MgB2GeO6 (R-3) was studied in PBEsol, where its calculated largest energy gap near the Fermi level equals 4.498 eV and its calculated HOMO-LUMO energy gap ΔE_HL equals 4.498 eV.
Cs7Fe4F15 (P2_1/c) was studied in LDA+U (remark: doubtful), where its calculated largest energy gap near the Fermi level equals 1.775 eV.
Within HSE06+D3(BJ), a neutral H vacancy (site 1 of 3) in LiH3NI (P21) (24-atom cell) (remark: doubtful) is found to have a calculated largest energy gap near the Fermi level of 2.554 eV.
Within GW (G0W0@r2SCAN), a Mn-for-Ag substitution (MnAg) in K2AgAs (Cmcm) (12.5% Mn) is found to have a calculated largest energy gap near the Fermi level of 0.853 eV and a calculated HOMO-LUMO energy gap ΔE_HL of 0.369 eV.
A P-for-Se substitution (PSe) (next to 4 Cd) in BeCd4Se5 (I-4) (1 in 15) was studied in HSE06, where its calculated largest energy gap near the Fermi level equals 1.575 eV, its calculated HOMO-LUMO energy gap ΔE_HL equals 0.000 eV, its total spin magnetic moment of the cell equals 0.987 μ_B and its largest atomic spin magnetic moment equals 0.201 μ_B.
Cd5HgS3Se3 (Cm) was studied in GW (G0W0@r2SCAN), where its calculated largest energy gap near the Fermi level equals 1.151 eV and its calculated HOMO-LUMO energy gap ΔE_HL equals 1.151 eV.
Within r2SCAN+rVV10, a Ta-for-vanadium substitution (Ta_V) in α-vanadium(V) oxide (1 in 8) is found to have a calculated largest energy gap near the Fermi level of 1.937 eV and a calculated HOMO-LUMO energy gap ΔE_HL of 1.937 eV. In experiments on undoped V2O5 (Pmmn), the band gap is 2.2 eV.
A neutral Al-on-Y antisite in YAlO3 (R-3c) (40-atom cell) was studied in DD-r2SCANH, where its calculated largest energy gap near the Fermi level equals 7.699 eV and its calculated HOMO-LUMO energy gap ΔE_HL equals 7.699 eV.
Within r²SCAN, a Hf-for-Ti substitution (HfTi) in Rb2Cu2TiS4 (P4_2/mcm) (1 in 4) is found to have a calculated largest energy gap near the Fermi level of 1.969 eV and a calculated HOMO-LUMO energy gap ΔE_HL of 1.969 eV. In the lab, undoped Rb2Cu2TiS4 (P42/mcm) shows a band gap of 2.19 eV (optical absorption).
Ru substituting for Ga in GaS (R-3m) (1 in 14) was studied in r2SCANh (remark: doubtful: the run may have ended in a false, metastable or unconverged electronic or spin state), where its calculated largest energy gap near the Fermi level equals 0.726 eV and its calculated HOMO-LUMO energy gap ΔE_HL equals 0.000 eV. In experiments on GaS (3-layer polytype, R-3m), the band gap is 2.55 eV (film, room-temperature photoluminescence).
A Zr-for-Ti substitution (ZrTi) in LN-type zinc metatitanate (1 in 8) was studied in DSH, where its calculated largest energy gap near the Fermi level equals 5.683 eV and its calculated HOMO-LUMO energy gap ΔE_HL equals 5.683 eV. In experiments on undoped ZnTiO3 (R-3), the band gap is 3.06 eV.
Within HSE06, a Pb-for-Sn substitution (PbSn) in BeSnPAs (I2_12_12_1) (1 in 10) is found to have a calculated largest energy gap near the Fermi level of 1.242 eV and a calculated HOMO-LUMO energy gap ΔE_HL of 1.242 eV.
Within DD-RSH-CAM, a vanadium-for-Ti substitution in ordered MgZr0.5Ti0.5O3 (P4mm) (1 in 4) (remark: doubtful) is found to have a calculated largest energy gap near the Fermi level of 7.365 eV.
An As-for-Bi substitution (AsBi) in Sr2Ca2SbBiO (I4mm) (1 in 5) was studied in LDA, where its calculated largest energy gap near the Fermi level equals 0.730 eV and its calculated HOMO-LUMO energy gap ΔE_HL equals 0.730 eV.
Within r²SCAN, a Te-for-Cl substitution (TeCl) in Sb4O5Cl2 (P2_1/c) (1 in 8) is found to have a calculated largest energy gap near the Fermi level of 1.797 eV and a calculated HOMO-LUMO energy gap ΔE_HL of 0.561 eV. Experimentally, undoped Sb4O5Cl2 (monoclinic, P21/c) has a band gap of 3.38 eV (powder, UV-vis diffuse reflectance).
Within HSE06+D3(BJ), Lu substituting for Te in hexagonal GaTe (P63/mmc) (6.25% Lu) is found to have a calculated largest energy gap near the Fermi level of 0.292 eV and a calculated HOMO-LUMO energy gap ΔE_HL of 0.000 eV. In the lab, GaTe (P63/mmc) shows a smallest direct gap of 1.45 eV (film, optical transmission).